Calculations on K2BrCl in P4/mmm with PBE yield a conduction-band effective mass of 0.42 m_0. With PBEsol, we obtain for fergusonite YNbO4 in C2/c a Debye temperature derived from elastic moduli of 505.9 K. With LDA, we obtain for LaIr2Si2 in I4/mmm a volume per atom of 16.9 Å^3/atom. Experiment gives it a volume of 17.18 Å³/atom (diffraction). Calculations on zinc-blende CdTe in F-43m (+1% biaxial strain in the (001) plane) with LDA yield a ΔE vs. the undeformed cell of 0.817 meV per atom and a mean biaxial stress (tension positive) of 0.437 GPa. Calculations on kotulskite (PdTe) in P6_3/mmc (-0.75% biaxial strain in the (0001) plane) with MACE-MPA-0 (machine-learned potential) yield a volume per atom of 22.3 Å^3/atom. In the lab, unstrained PdTe (P63/mmc) shows a volume of 21.17 Å³/atom (diffraction). Calculations on CsCl-type HgLi in Pm-3m with PBE yield a volume per atom of 18.7 Å^3/atom. In experiments on it, the volume is 17.76 Å³/atom (diffraction). With LDA, we obtain for zinc-blende InP in F-43m (+1.5% uniaxial strain along [001]) a theoretical band gap of 0.54 eV. When InP (F-43m) is measured, the band gap is 1.3 eV (p-type). Calculations on orthorhombic BaSi in Cmcm with PBEsol (remark: doubtful) yield an avg. Fermi velocity vF of 2.806 10⁵ m/s. Calculations on LaMg3 in Fm-3m with PBEsol yield a volume per atom of 25.6 Å^3/atom. Measurements on it find a volume of 26.16 Å³/atom (diffraction). With vdW-DF-cx, we obtain for cubic Cu3Ni in Pm-3m (on the lattice of PtCu3) (remark: doubtful) a density of states N(E) averaged over approximately EF ± 0.2 eV of 0.590 states/eV per atom and an avg. Fermi velocity vF of 3.935 10⁵ m/s. Calculations on rhombohedral GaBAs2 in R3m (+1.5% uniaxial strain along [0001]) with r2SCAN yield a ΔE vs. the undeformed cell of 2.731 meV per atom and an axial stress under uniaxial loading (tensile positive) of 3.221 GPa. With PBEsol, we obtain for marcasite FeS2 in Pnnm a theoretical band gap of 0.87 eV. Calculations on ScInN2 in R3m (+1.6% biaxial strain in the (0001) plane, other dimensions held) with PBEsol yield an average nearest-neighbor distance ⟨dNN⟩ of 2.121 angstrom, a shortest N nearest-neighbour distance of 2.086 angstrom and a longest N bond length in the first coordination shell of 2.187 angstrom. Calculations on delta-HAlO2 in Pmn2_1 (+3% biaxial strain in the (001) plane) with MACE-MPA-0 (machine-learned potential) yield a volume per atom of 7.7 Å^3/atom. Experimentally, unstrained HAlO2 (Pmn21) has a volume of 7.05 Å³/atom (diffraction). Calculations on δ-Al3Pd2 in P-3m1 with PBEsol yield a ρ(300 K) of 6.3 micro-ohm cm. Calculations on Hf2TiC2N in P-3m1 with PBE yield a volume per atom of 11.5 Å^3/atom.